| compound | symmetry | case | experiment | method | atomic volume [Å³ per atom] |
|---|---|---|---|---|---|
| ZnGeN2 | I-42d | -0.5% biaxial strain in the (001) plane | unstrained ZnGeN2 (Pna21): volume = 11.40 Å³/atom (diffraction) | DFT-PBEsol | 11 |
| AlB2P2As | #44 | pressurized to 2.5 GPa | - | N12 | 14 |
| Ti3Cu4Ge2 | P-62m | - | - | DFT-PBEsol | 14 |
| CdSnPAs | #24 | -1% (100) biaxial strain | - | DFT-PBEsol | 26 |
| RhPdZnIn | #35 | - | - | HSEsol | 15 |
| MgCd2Hg2Se5 | #160 | - | - | PET-OMat-S (machine-learned potential) | 30 |
| TiMn2 | I4/mmm | - | TiMn2 (P63/mmc): volume = 13.27 Å³/atom (diffraction) | MS-B86bl | 12 |
| TiTaNbC3 | #164 | - | - | DFT-r2SCAN | 11 |
| gamma′-GaSe | - | - | GaSe (P63/mmc): volume = 24.24 Å³/atom (diffraction) | r²SCAN+D3(BJ)-ATM | 25 |
| Zr4RuPd | P4/mmm | - | - | DFT-r2SCAN | 20 |
| AlB2N3 | Cmc21 | at 4 GPa | - | r²SCAN+D3(BJ) | 7 |
| Nb3Mn | #65 | - | - | HSE03 | 16 |
| KNaMgTe2 | I-4m2 | - | - | WC | 33 |
| Hf3TiIn | Imm2 | - | - | DFT-PBEsol | 21 |
| InTe | R-3m | - | InTe (Fm-3m): volume = 29.22 Å³/atom (diffraction) | rev-vdW-DF2 | 37 |
| GaO | Imm2 | -1% uniaxial strain along [010] | - | vdW-DF3-opt1 | 15 |
| Li2CdSn | #216 | - | - | DFT-HSE06 | 19 |
| Sr3CdIn6O12Te | #160 | - | - | DFT-r2SCAN | 22 |
| HfSiO4 | #141 | -1.5% (001) biaxial strain | unstrained HfSiO4 (I41/amd): volume = 10.73 Å³/atom (diffraction) | PET-OMat-S+D3(BJ) (machine-learned potential) | 11 |
| Cu2TiP2 | P-3m1 | - | - | DFT (LDA) | 14 |
| TiTaCu | #129 | pressurized to 6 GPa | - | r²SCAN+SOC | 15 |
| TiTaSi | P4/nmm | - | - | DFT-HSE06 | 16 |
| La4Se3SAt4 | Cm | - | - | r²SCAN+D3(BJ) | 38 |
| Na4Pt2S2TeSe | #8 | - | - | DFT-HSE06 | 24 |
| MgCdZn3S5 | #160 | +2% (0001) biaxial strain | - | DFT-r2SCAN | 22 |
| BaMg2Ag2 | #139 | - | - | DFT-r2SCAN | 27 |
| La4Al4SeS | #12 | - | - | r²SCAN+rVV10 | 26 |
| CdZn3S3Te | Cm | - | - | DFT-r2SCAN | 23 |
| Sn3InO | #221 | +1% (001) biaxial strain | - | DFT-PBEsol | 23 |
| TaNbCo4B4 | #65 | - | - | optB86b-vdW | 10 |
| Sc2InN3 | #12 | - | - | DFT-r2SCAN | 12 |
| CaCuAgIn | #216 | - | - | DFT-PBEsol | 19 |